Simulation summary

Sc3AuN [Pm-3m]
functional: LDA
remark: without LO-TO splitting
highest optical phonon frequency at Γ: 490 cm^-1

VGe3 [Pm-3n], uniaxial strain ∥ [111]: +1.5%
functional: GGA-PBE
electronic DOS in a window of about ±0.2 eV centered on the Fermi energy: 0.544 states/eV per atom
largest on-site spin moment: 1.390 Bohr magnetons

AlCu [Pm-3m], starting from the CsCl-type structure
functional: GGA-PBEsol
computed band gap Eg: 0.00 eV
expt.: AlCu (C2/m): band gap = 0 eV (metallic, no gap)

fluorite-type CoSi2, uniaxial strain ∥ [111]: -0.5%
functional: r²SCAN
average volume per atom: 12.5 Å^3/atom
expt.: unstrained CoSi2 (Fm-3m): volume = 12.87 Å³/atom (diffraction)

Sr2TiMnO6 [P4/mmm]
functional: LDA
remark: not the ground state
ρ_calc: 5.639 g/cm^3
nearest-neighbor distance averaged over all atoms: 2.038 Å
unit cell dimension a: 3.815 Å
unit-cell parameter c: 7.567 Å
⟨d⟩ from the Sr site to its 12 NNs: 2.691 Å

LiTaO3 [R-3c]
functional: LDA
ρ_calc: 7.691 g/cm^3
nearest-neighbor distance averaged over all atoms: 1.931 Å
unit cell dimension a: 5.109 Å
⟨d⟩ from the Ta site to its 6 NNs: 1.960 Å
expt.: a = 5.22, c = 13.763 Å (trigonal); LiTaO3 (3m, R3c): density = 7.45 g/cm³ (single crystal)

Zn2GeSiN4 [P21], -1.5% biaxial strain in the (001) plane
functional: GGA-PBEsol
maximum first-shell bond length around germanium: 1.853 Å
strain perpendicular to the (001) plane: 1.139 %

NbNBr [P3m1]
functional: rev-vdW-DF2
computed band gap Eg: 0.00 eV

Zn2HfSnO6 [R3], +1.6% biaxial strain parallel to (11-20), zero out-of-plane strain
functional: GGA-PBE
CBM effective mass: 0.27 mₑ

FeGaO2Cl2, 2D form
functional: PBE+U
remark: doubtful
EA: 5.02 eV

SrCu2S2 [I4/mmm]
functional: AM05
heat of formation: -0.87 eV atom⁻¹

wurtzite CdS [P63mc], -0.8% uniaxial strain along [11-20]
functional: SevenNet-l3i5 (machine-learned potential)
average volume per atom: 26.2 Å^3/atom
expt.: unstrained CdS (P63mc): volume = 25.12 Å³/atom (diffraction)

GeGa2Te4 [R3m], -0.8% biaxial strain in the (0001) plane
functional: rev-vdW-DF2
strain perpendicular to the (0001) plane: 0.782 %

HfS2, sheet
functional: RPBE+SOC
EA: 5.00 eV

ordered LaScSn0.5Si0.5 [I4mm]
functional: PET-OMAD-S (machine-learned potential)
single-crystal elastic constant C44: 8.01 GPa
Poisson's ratio (Voigt–Reuss–Hill average): 0.323

Ga2O3 [Pna21], keeping the Al2O3 lattice
functional: r2SCAN+SOC
remark: doubtful
harmonic average of the effective mass of holes over crystal directions: 1.965 mₑ

NbAl5 [P6322]
functional: GGA-PBE
wavenumber of the lowest-lying optical phonon at the Brillouin zone centre (negative if imaginary): 119.6 cm^-1

Cs2Se [Fdd2]
functional: SevenNet-0 (machine-learned potential)
heat of formation: -1.01 eV atom⁻¹

FeCoSeTe [Pmm2]
functional: rev-vdW-DF2
unit cell dimension a: 3.715 Å
b-axis lattice constant: 3.723 Å
unit-cell parameter c: 5.656 Å
ρ_calc: 6.822 g/cm^3
nearest-neighbor distance averaged over all atoms: 2.334 Å
distance from tellurium to the closest atom in its first coordination shell: 2.465 Å

AgGaV2O6 [P4/mmm]
functional: GGA-PBEsol
heat of formation: -1.66 eV atom⁻¹

Hf2Pb3C3Sn2 [R3m]
functional: LDA
electronic DOS in a window of about ±0.2 eV centered on the Fermi energy: 0.515 states/eV per atom

rutile ZnF2 [P42/mnm], (001) in-plane biaxial strain of +2.4%
functional: GW (G₀W₀@PBE)
computed Eg^dir: 6.800 eV
expt.: unstrained ZnF2 (P42/mnm): band gap = 7.0 eV

SnSi3 [P-4m2], on the lattice of Si3Ge
functional: GGA-PBE
nearest-neighbor distance averaged over all atoms: 2.360 Å
⟨d⟩ from the Sn site to its 4 NNs: 2.488 Å

CdCl2, sheet, +1% uniaxial strain in its plane, at right angles to a shortest lattice vector
functional: LDA
wavenumber of the lowest-lying optical phonon at the Brillouin zone centre (negative if imaginary): 129.9 cm^-1